When Co4Rh5Zn (space group P4/mmm) is calculated with DFT-r2SCAN, the density of states within about 0.2 eV of the Fermi level is 0.783 states/eV per atom, the spin polarisation near the Fermi level is -52.90 % and the largest spin moment on one atom is 2.227 μB.
We ran GFN1-xTB (tight binding) on V6C3N (space group R3) and found that its volume is 10.1 Å³/atom.
When Ca4PdS6 (space group R-3c) is calculated with HSE06@PBE, the calculated smallest direct gap is 1.333 eV.
When Ba3GeBr2 (space group Immm) is calculated with DFT-r2SCAN (remark: doubtful: the gap is so narrow that the bands may be crossed or inverted), the calculated band gap is 0.08 eV.
We ran r2SCAN-L on Mg3Pd4Hg2 (space group P-3m1) and found that its density of states within about 0.2 eV of the Fermi level is 0.359 states/eV per atom.
We ran DFT-r2SCAN on Y4Ta3NbO16 (space group C2) and found that its mean distance from the Y site to its 6 nearest neighbours is 2.323 Å.
We ran DFT (LDA) on U2PN2 (space group I4/mmm) and found that its density of states within about 0.2 eV of the Fermi level is 1.417 states/eV per atom and its spin polarisation near the Fermi level is -4.29 %.
We ran PET-OMat-S (machine-learned potential) on HfPdBi (space group P-62m) and found that its volume is 21.3 Å³/atom.
When FrNa2LiCu2P2 (space group C2/m) (P = 3 GPa) is calculated with DFT-HSE06, the onset of strong absorption (10 per μm) is 1.852 eV, the reflectance at 589 nm is 34.49 %, the refractive index at 589 nm is 3.599, the extinction coefficient at 589 nm is 0.908, the refractive index at 193 nm is 1.391 and the extinction coefficient at 193 nm is 1.729.
We ran DFT-r2SCAN on MnFe3Si4 (space group R3) (+1.6% (0001) biaxial strain, out-of-plane dimension fixed) and found that its magnetic moment is 0.65 μB/atom.
We ran DFT-PBEsol on B2 CsBr (biaxially strained by -0.8% in the (110) plane) and found that its energy relative to the unstrained cell is 0.525 meV/atom and its mean in-plane stress, positive in tension is -0.265 GPa.
We ran PBEsol+DMFT on Pd4Cu5 (space group I4/mmm) and found that its largest lasting moment of a d shell in the paramagnet is 0.017 μB, its largest instantaneous moment of a d shell is 0.589 μB and its mass enhancement of the quasiparticles is 1.020.
We ran rev-vdW-DF2 on Ga2TeSe (space group P63mc) and found that its elastic constant C13 is 10.17 GPa, its elastic constant C33 is 33.49 GPa, its elastic constant C44 is 8.35 GPa and its Poisson's ratio (Hill average) is 0.250.
When orthorhombic NiGe ([010], [100] shear strain component = +1.5%) is calculated with OFR2, the density of states within about 0.2 eV of the Fermi level is 0.319 states/eV per atom.
Experimentally, In6S7 (P21/m) has a band gap of 0.93 eV (optical band-edge spectroscopy). When In6S7 (space group P21/m) is calculated with DFT-PBEsol (remark: doubtful: the gap is so narrow that the bands may be crossed or inverted), the calculated smallest direct gap is 0.047 eV.
We ran PET-MAD-S 1.6 (machine-learned potential) on ZrNbO4 (space group R-3m) (uniaxially strained by -1% along [0001]) and found that its energy relative to the unstrained cell is 0.648 meV/atom and its uniaxial stress, positive in tension is -2.061 GPa.
We ran DFT-HSE06 on LiPbBr3 (space group Pm-3m) and found that its calculated smallest direct gap is 2.230 eV, its hole mass (harmonic mean over directions) is 0.157 m_e, its shear modulus (Hill average) is 6.45 GPa, its Young's modulus (Hill average) is 17.44 GPa, its elastic constant C11 is 47.28 GPa and its elastic constant C12 is 5.74 GPa.
We ran OFR2 on Rh3Co (space group Pm-3m) (uniaxially strained by +1.5% along [110]) and found that its density of states within about 0.2 eV of the Fermi level is 1.323 states/eV per atom, its mean Fermi velocity is 3.626 10⁵ m/s, its spin polarisation near the Fermi level is -11.97 %, its largest spin moment on one atom is 1.939 μB, its energy relative to the unstrained cell is 3.046 meV/atom and its uniaxial stress, positive in tension is 5.274 GPa.
When COTe (space group R3m) (at 2 GPa) is calculated with DFT-r2SCAN, the electron effective mass is 0.87 m_e.
When NiCu6 (space group C2/m) is calculated with DFT-HSE06, the density of states within about 0.2 eV of the Fermi level is 0.279 states/eV per atom.
When UIr2Ge2 (space group I4/mmm) (biaxially strained by +3% in the (001) plane) is calculated with v2-sregTM (remark: not the ground state), the magnetic moment is 0.52 μB/atom.
In the lab, K2UO4 (I4/mmm) shows a volume of 17.62 Å³/atom (diffraction). When K2UO4 (space group I4/mmm) is calculated with revTPSS, the volume is 18.1 Å³/atom.
When Pt7Ge (space group Fm-3m) (uniaxially strained by +1% along [110]) is calculated with DFT-r2SCAN, the density is 19.48 g/cm³, the mean distance to the nearest neighbour is 2.776 Å, the shortest distance from Ge to its first shell of neighbours is 2.776 Å, the longest distance from Ge to its first shell of neighbours is 2.814 Å and the mean transverse strain is -0.420 %.
When Mn3FeNi2 (space group P4/mmm) is calculated with MACE-MPA-0 (machine-learned potential), the elastic constant C44 is 127.5 GPa and the Poisson's ratio (Hill average) is 0.304.
When Cs2NaRuC6N6 (space group Fm-3m) is calculated with PBEsol+DMFT, the largest lasting moment of a d shell in the paramagnet is 0.761 μB and the largest instantaneous moment of a d shell is 1.524 μB.
When Mg2In2O5 (space group P63/mmc) is calculated with SCAN, the volume is 12.9 Å³/atom.
When FeTi2S4 (space group F-43m) (biaxially strained by +3% in the (111) plane) is calculated with DFT (LDA), the magnetic moment is 0.00 μB/atom.
We ran DFT-PBEsol on PtAg3 (space group Pm-3m) and found that its lowest optical phonon at the zone centre (negative if imaginary) is 117.8 cm⁻¹.
We ran PBEsol+DMFT on AlWTiHf2N5 (space group Imm2) and found that its largest lasting moment of a d shell in the paramagnet is 0.190 μB, its largest instantaneous moment of a d shell is 1.445 μB and its mass enhancement of the quasiparticles is 1.138.
In experiments on ZrO2 (baddeleyite, P21/c), the density is 5.89 g/cm³ (specific gravity). We ran DFT-PBEsol on ZrO2 (space group P3121) and found that its density is 2.728 g/cm³, its mean distance to the nearest neighbour is 1.953 Å, its lattice constant a is 6.187 Å, its lattice constant c is 6.787 Å and its mean distance from the Zr site to its 4 nearest neighbours is 1.953 Å.
We ran r2SCAN+SOC on YCu (space group Cmcm) (lattice fixed to that of YAu) and found that its density of states within about 0.2 eV of the Fermi level is 0.826 states/eV per atom and its mean Fermi velocity is 3.158 10⁵ m/s.
We ran rVV10 on C18H14O2Se2 (space group P-1) (P = 2 GPa) and found that its volume is 9.6 Å³/atom.